When MgAg2GeTe4 [I-42m, #121] is calculated with DFT-HSE06 (remark: doubtful), the calculated largest spacing between adjacent energy levels near the Fermi level is 0.788 eV.
We ran GW (G₀W₀@r2SCAN) on a neutral C vacancy in AgNCO [P21/m, #11] (32-atom host supercell) (remark: doubtful) and found that its calculated largest spacing between adjacent energy levels near the Fermi level is 2.188 eV.
When a neutral Se vacancy (site 1 of 5) in Sc2Ge2Se5 [Cm] (36-atom cell) is calculated with DFT-HSE06 (remark: doubtful), the calculated largest spacing between adjacent energy levels near the Fermi level is 0.606 eV.
We ran r2SCAN+rVV10 on Ba2CdPoO6 [Fm-3m, #225] and found that its calculated largest spacing between adjacent energy levels near the Fermi level is 1.679 eV and its calculated energy of the lowest unoccupied state relative to the highest occupied state is 0.211 eV.
When substitutional Rh on the Nb site in ζ-Nb2O5 (1 in every 8 substituted) is calculated with r2SCAN+D3(BJ) (remark: doubtful), the calculated largest spacing between adjacent energy levels near the Fermi level is 0.870 eV. Experiment gives undoped Nb2O5 (phase not stated) a band gap of 3.4 eV (approximate).
When a neutral Se vacancy (site 2 of 6) in Na2In2GeSe6 [Cc, #9] (44-atom host supercell) is calculated with DFT-HSE06, the calculated largest spacing between adjacent energy levels near the Fermi level is 2.612 eV and the calculated energy of the lowest unoccupied state relative to the highest occupied state is 2.612 eV. Experiment gives undoped Na2In2GeSe6 (Cc) a band gap of 2.47 eV (powder, UV-vis-NIR diffuse reflectance).
When neutral interstitial Ga in GaAl4P4As [Cm, #8] (30-atom host supercell) is calculated with DFT-HSE06, the calculated largest spacing between adjacent energy levels near the Fermi level is 1.442 eV and the calculated energy of the lowest unoccupied state relative to the highest occupied state is 0.000 eV.
We ran DFT (LDA) on substitutional Al on the Ga site (next to 3 As and 1 P) in Ga7P4As3 [Imm2, #44] (1 in every 14 substituted) and found that its calculated largest spacing between adjacent energy levels near the Fermi level is 0.996 eV and its calculated energy of the lowest unoccupied state relative to the highest occupied state is 0.996 eV.
We ran DFT-HSE06 on substitutional S on the O site in NaPdO6I [P312, #149] (5.56% S substitution) and found that its calculated largest spacing between adjacent energy levels near the Fermi level is 2.530 eV and its calculated energy of the lowest unoccupied state relative to the highest occupied state is 2.530 eV.
When substitutional Cu on the Ge site in thortveitite-type Sc2Ge2O7 [C2/m, #12] (16.7% Cu substitution) is calculated with DD-r2SCANH, the calculated largest spacing between adjacent energy levels near the Fermi level is 3.606 eV, the calculated energy of the lowest unoccupied state relative to the highest occupied state is 3.337 eV, the M_tot per cell is 1 μ_B and the maximum atom-resolved spin moment is 0.401 μ_B.
We ran HISS on substitutional Lu on the vanadium site in Ba3V2O8 [R-3m, #166] (1 in every 4 substituted) and found that its calculated largest spacing between adjacent energy levels near the Fermi level is 3.616 eV, its calculated energy of the lowest unoccupied state relative to the highest occupied state is 3.616 eV, its M_tot per cell is 0.000 μ_B and its maximum atom-resolved spin moment is 0.870 μ_B. When undoped Ba3V2O8 (R-3m) is measured, the optical gap is 3.57 eV (powder, diffuse reflectance edge).
When tetragonal Cu2CdGeSe4 is calculated with DFT (LDA), the calculated largest spacing between adjacent energy levels near the Fermi level is 0.424 eV and the calculated energy of the lowest unoccupied state relative to the highest occupied state is 0.019 eV. In experiments on it, the band gap is 1.14 eV (powder, external quantum efficiency edge).